DFT results

Within HSE06@PBE, the (110) surface of 3C-SiC (space group F-43m) (15.4 Å film, hydrogen-capped) is found to have an ionization energy of 5.65 eV.
Within r2SCAN meta-GGA, a neutral vacancy on the titanium sublattice (V_Ti) in ordered Zr0.5Ti0.5N (space group R-3m) (28-atom supercell, elemental reference states) (remark: doubtful) is found to have a formation energy of 2.80 eV.
When Ir (Fm-3m) is measured, the bulk modulus is 358 GPa (298 K). fcc Ir (space group Fm-3m) was studied in r2SCAN meta-GGA, where its bulk modulus equals 380 GPa.
Within r2SCAN+rVV10, a neutral vacancy on the chlorine sublattice (V_Cl) in a sheet of Cl2 Cu2 P2 W1 (28-atom supercell, elemental reference states) (remark: doubtful: it includes the strain energy of another functional's geometry) is found to have a formation energy of 3.20 eV.
A (100) surface slab of Ag3 Sn1 (t ≈ 7 Å, outermost Ag atoms replaced with Ni) was studied in DFT-LDA, where its work function equals 4.78 eV.
When In2 O3 (Ia-3) is measured, the formation enthalpy is -222.47 kcal/mol (298 K). Within GGA-PBEsol, In2 O3 (space group C2/c) is found to have a formation energy of -1.44 eV/atom.
A 2D form of Br1 Mo1 Te4 (space group P-1) (2 layers thick) was studied in DFT-LDA, where its electron affinity equals 4.25 eV.
Ti substituting for Mo in WMoCuAl5 (space group P4/mmm) (1 in 4) was studied in GGA-PBE, where its lattice constant a equals 3.784 Å, its lattice constant c equals 8.323 Å, its mean distance from the doped site to its 12 nearest neighbours equals 2.814 Å and its change in volume per atom equals 0.729 %.
Within WC, a (110) surface slab of Au2 Ca1 Cd1 (thickness t ≈ 7 Å) is found to have a work function of 3.41 eV.
Phosphorus substituting for tellurium (P_Te) (site 3 of 6) in Bi3 Sb1 Te6 (space group Cm) (1 out of 18) was studied in PBE+D3(BJ), where its lattice constant a equals 7.493 Å, its lattice constant b equals 4.307 Å, its lattice constant c equals 20.24 Å, its mean distance from the doped site to its 3 nearest neighbours equals 2.739 Å and its change in volume per atom equals -2.173 %.
The (001) surface of RuNi2Si6 (space group Immm) (11.6 Å film) was studied in r2SCAN meta-GGA, where its theoretical band gap equals 0.00 eV.
Within HSE03, a 2D form of Ba1 F8 Pb1 Sn2 is found to have a theoretical widest gap near the Fermi level of 5.140 eV and a theoretical gap between filled and empty levels of 5.140 eV.
Within DFT-LDA, a neutral N vacancy in Al3InN4 (space group P-43m) (32-atom cell, from the pure elements) (remark: doubtful: it includes the strain energy of another functional's geometry) is found to have a formation energy of 4.83 eV.
Within DFT-LDA, the (100) surface plane of Bi1 In1 (space group P4/nmm) (thickness t = 14.7 Å) is found to have a surface energy of 0.61 J/m2.
A neutral vacancy on the tin sublattice (V_Sn) in Heusler TiFe2Sn (32-atom supercell, elemental reference states) was studied in r2SCAN meta-GGA (remark: doubtful: the cells may be in different spin or electronic states, so their differences needn't come from the stated change), where its formation energy equals 1.51 eV.
Experimentally, Ba2CaB2O6 (C2/m) has a volume of 13.76 Å³/atom (diffraction). Within GGA-PBEsol, Ba2CaB2O6 (space group C2/m) is found to have a volume of 13.7 Å³/atom.
HfZrTaNb2N5 (space group Imm2) was studied in r2SCAN meta-GGA, where its formation energy equals -1.48 eV/atom.
The (0001) surface plane of rhombohedral Bi (space group R-3m) (thickness t = 11.6 Å) was studied in r2SCAN meta-GGA, where its density of states within about 0.2 eV of the Fermi level equals 0.107 states/eV per atom.
Within GGA-PBEsol, a neutral vacancy on the chromium sublattice (V_Cr) in AlB2-type CrB2 (periodic cell with 24 atoms) is found to have a density of states within about 0.4 eV of the Fermi level of 0.600 states/eV per atom, a spin polarisation near the Fermi level of 11.95 %, a net spin moment of the cell of 0.886 μB and a largest spin moment on one atom of 0.759 μB.
Within rigid-ion Morse (force field), O4 Si1 Zn2 (space group Pbam) (remark: without LO-TO splitting) is found to have a highest zone-center phonon frequency of 902 cm-1.
When CdSe (hexagonal, P63mc) is measured, the electron affinity is 4.95 eV. Within DFT-LDA, the (10-10) surface plane of wurtzite CdSe (space group P6_3mc) (thickness t = 15.2 Å) is found to have an electron affinity of 5.10 eV.
Within GGA-PBEsol, the (11-20) surface plane of ordered Mg0.25Zn0.75O (space group P3m1) (thickness t = 6.5 Å) is found to have an ionization energy of 5.92 eV.
Al1 Ge2 Sn1 Y2 (space group C2/m) was studied in AM05, where its theoretical band gap equals 0.00 eV.
Within PBE+D3(BJ), Cl substituting for S (site 4 of 4) in TaMo3S8 (space group P-6m2) (1 in 24) is found to have a substitution energy of 1.15 eV.